DFT results

crystal & symmetry & case & method & volume [Å³/atom] & expt. \\
\hline
indium monotelluride & Fm-3m & under 4 GPa pressure & r2SCAN+D3(BJ) & 27.5 & InTe (Fm-3m) at ambient pressure: volume = 29.22 Å³/atom (diffraction) \\